First-principles data

TiTaNb6 (Amm2) by r2SCAN => average Bader volume of Ti 11.9 Å³, average Bader volume of Ta 20.0 Å³, average Bader volume of Nb 18.6 Å³
Lu2MnO2Se2 (P-4m2) by r²SCAN + spin-orbit coupling => magnetic anisotropy constant K -0.15 MJ/m³, E_MAE -0.12 meV per magnetic atom
Ag4Sn3Te8 (R-3m) by r²SCAN+rVV10 => resistivity × MFP, worst axis 52.4 ×10⁻¹⁶ Ω m²
As4S4 (C2/c) by r²SCAN+rVV10 => ∂Eg/∂p -205 meV/GPa, calculated bandgap volume deformation potential αV 2.73 eV, calculated logarithmic volume derivative of the minimum direct bandgap 2.69 eV, bulk modulus B 13.3 GPa [experimental value: bulk modulus = 10.9 GPa (single crystal, high-pressure single-crystal X-ray diffraction)]
MgPd6Zr (P4/mmm) by r2SCAN => unscreened free-electron (Drude) plasma energy 4.22 eV, lowest unscreened intraband plasma energy over electric-field directions 4.11 eV, first (lowest) plasmon energy 9.10 eV, absorptance averaged over the solar spectrum in the opaque limit 43 %, visible light transmission (VLT) through a 10 nm film 12 %, bandwidth of hyperbolic dispersion 0.00 eV
C16H17N5O2 (Cc) by r²SCAN+rVV10 => electron effective mass me* along the b direction 5.9 m_0, effective electron mass at 8° to the a direction 8.4 m_0, electron m* at 8° relative to the a–b plane normal 16 m_0
BaCr2LaO8 (C2) by r²SCAN+U => mean atomic volume 18 A^3/atom
Br6CrNaRb2 (Fm-3m) by HSE06 => maximum magnitude of the atomic-sphere moment μ(Cr) 2.90 Bohr magnetons
Heusler AlCu2Zr by r2SCAN => ε2 at 0.5 eV excluding the intraband (Drude) term 0.44, ε2 at 0.75 eV excluding the intraband (Drude) term 3.3, ε2 at 1 eV excluding the intraband (Drude) term 8.3, ε2 at 1.25 eV excluding the intraband (Drude) term 14, ε2 at 1.5 eV excluding the intraband (Drude) term 18, ε2 at 2 eV excluding the intraband (Drude) term 16
Au6Mg2Pd (C2/m) by r2SCAN => unscreened free-electron (Drude) plasma energy 6.25 eV, lowest unscreened intraband plasma energy over electric-field directions 5.90 eV, −Re(ε)/Im(ε) at a wavelength of 633 nm 1.2, absorptance averaged over the solar spectrum in the opaque limit 27 %, visible light transmission (VLT) through a 10 nm film 37 %, bandwidth of hyperbolic dispersion 0.00 eV
Ag3Ge4InSr2 (P-4m2) by r2SCAN => resistivity × MFP, worst axis 65.2 ×10⁻¹⁶ Ω m²
IrO5SrZn (C2/c) by r2SCAN => largest sphere-integrated spin magnetisation 1.03 Bohr magnetons, energy by which the best altermagnetic configuration is favored over the best non-altermagnetic one -24 meV per magnetic atom
AuGe4La2Rh3 (P-4m2) by r2SCAN => optical absorption per unit volume of a small spherical particle in water between 400 and 700 nm 22 μm²/μm³, optical absorption per unit volume of a small spherical particle in water between 700 and 1350 nm 6.8 μm²/μm³
Ca3InRh (Fmmm) by r2SCAN => DOS at the Fermi level 0.59 per eV per atom
Br6LiNa2Pu (R3) by r²SCAN+U => Vzz(Li) 0.007 ×10²¹ V/m², quadrupole asymmetry parameter for lithium 0.96, unsigned quadrupole coupling constant (QCC) of Li 0.0069 MHz, position of the highest-frequency peak in the lithium NQR spectrum 0.0039 MHz
Br6CrIn (C2) by r²SCAN+U+rVV10 => centroid of the occupied Br 4p PDOS (E_VBM = 0) -1.68 eV